Task: estimate the r2SCAN meta-GGA result for Al₄Ir₅RuMo₂ (I4/mmm) (+1.6% uniaxial strain along [100]).
Answer: atomic volume 13.9 Å³ per atom

Task: estimate the DFT (PBEsol) result for BaKSeCl (P4/mmm).
Answer: atomic volume 33.2 Å³ per atom

Task: estimate the rMS-RPBEl result for Mg₂BaO₃ (Immm).
Answer: atomic volume 13.7 Å³ per atom

Task: estimate the DFT (PBEsol) result for BaPbHf2O6 (Imm2).
Answer: atomic volume 14.3 Å³ per atom

Q: What does DFT (PBEsol) give for Rh₃Ti₅ (P4/mmm)?
A: The atomic volume is 14.8 Å³ per atom.

Q: What does BEEF-vdW give for Ti4Se5Te3 (P3m1)?
A: The atomic volume is 26.1 Å³ per atom.

Task: estimate the MACE-MPA-0 (machine-learned potential) result for NiRuGe₂ (P4/mmm).
Answer: atomic volume 13.4 Å³ per atom

Q: What does HSE06 hybrid DFT give for CuMgKS₂ (P2/c)?
A: The atomic volume is 24.3 Å³ per atom.

Task: estimate the PET-OMAD-S (machine-learned potential) result for IrPdSi (F-43m).
Answer: atomic volume 14.7 Å³ per atom

Task: estimate the r2SCAN+D3(BJ) result for Cs2Ag2SiC3 (Pmm2).
Answer: atomic volume 32.6 Å³ per atom

Task: estimate the DFT-LDA result for BaSb₂O₆ (barium antimonate) (C2/m).
Answer: atomic volume 15.7 Å³ per atom
Measurements on BaSb2O6 (P-31m) find a volume of 15.59 Å³/atom (294 K, diffraction).

Q: What does DFT (PBEsol) give for VNb₂HfC₄ (I4/mmm)?
A: The atomic volume is 10.8 Å³ per atom.

Task: estimate the DFT-LDA result for IrAgS₂ (R3̄m).
Answer: atomic volume 16.5 Å³ per atom

Q: What does HISS+SOC give for Pb3Sn3S2Se4 (P-3m1) (+0.75% uniaxial strain along [1-100])?
A: The atomic volume is 26.9 Å³ per atom.

Task: estimate the HSE06 hybrid DFT result for Ta3W2Ni (P4/mmm).
Answer: atomic volume 16.0 Å³ per atom

Q: What does vdW-DF give for ordered TlAl₀.₅Ga₀.₅S₂ (I4̄2m)?
A: The atomic volume is 28.0 Å³ per atom.

Q: What does rigid-ion Morse (force field) give for Mg₄BaO₅ (C2/m)?
A: The atomic volume is 12.1 Å³ per atom.

Q: What does AM05 give for AlPdHf₄ (I422)?
A: The atomic volume is 19.3 Å³ per atom.

Q: What does DFT (PBEsol) give for AlZnIr₂ (P4/mmm)?
A: The atomic volume is 13.3 Å³ per atom.

Task: estimate the r2SCAN meta-GGA result for In3AlAs2Sb2 (P3m1) (at 2 GPa).
Answer: atomic volume 29.2 Å³ per atom

Q: What does HISS give for SnGa₃ (Pm3̄m)?
A: The atomic volume is 21.1 Å³ per atom.

Q: What does DFT (PBEsol) give for Hg₂Ca (C2/m)?
A: The atomic volume is 24.3 Å³ per atom.

Q: What does DFT (PBEsol) give for wurtzite beryllium oxide (P6₃mc) (+1.5% biaxial strain in the (11-20) plane)?
A: The atomic volume is 7.0 Å³ per atom.
Experiment gives unstrained BeO (P63mc) a volume of 6.90 Å³/atom (diffraction).

Task: estimate the WC result for Hf2Sn (P63/mmc).
Answer: atomic volume 21.0 Å³ per atom

Q: What does DFT (PBEsol) give for Zn₂OS (Cm)?
A: The atomic volume is 15.1 Å³ per atom.

Task: estimate the PET-OMAD-S (machine-learned potential) result for ZnInAlSe2S2 (C2).
Answer: atomic volume 23.6 Å³ per atom

Q: What does vdW-DF-cx give for BiSbSe2Te (P21/m)?
A: The atomic volume is 29.2 Å³ per atom.

Q: What does SevenNet-0 (machine-learned potential) give for CoHf₂P (Amm2)?
A: The atomic volume is 16.2 Å³ per atom.

Q: What does r2SCAN meta-GGA give for SnPtZn (F4̄3m)?
A: The atomic volume is 19.5 Å³ per atom.

Task: estimate the r2SCAN meta-GGA result for ZnHf₄P (I422).
Answer: atomic volume 18.5 Å³ per atom

Q: What does BLYP give for GaHfCo₂ (P4/mmm)?
A: The atomic volume is 14.4 Å³ per atom.

Q: What does PET-MAD-S 1.6 (machine-learned potential) give for Rb3CdH5 (I4/mcm) (+0.8% biaxial strain in the (001) plane)?
A: The atomic volume is 21.3 Å³ per atom.